DFT results

Compound; Space group; Theory; Volume [Å³ per atom]; expt.
RbCuAsSe3; P21/m; r2SCAN+rVV10; 25.9; -
TcI2F2; Immm; r2SCAN+rVV10; 23.1; -
Pd6Ag2B; Fm-3m; r2SCAN; 14.7; -
Rh2Pt6Cu; C2/m; r2SCAN; 14.6; -
La2Pd4Si3P; P4mm; r2SCAN; 18.1; -
LiCeSn; P63mc; r2SCAN; 26.2; LiCeSn (F-43m): volume 26.97 Å³/atom (diffraction)
Sr5FeTi4O15; C2/m; r2SCAN+U; 11.9; -
PtBi5; Cm; r2SCAN+rVV10; 29.4; -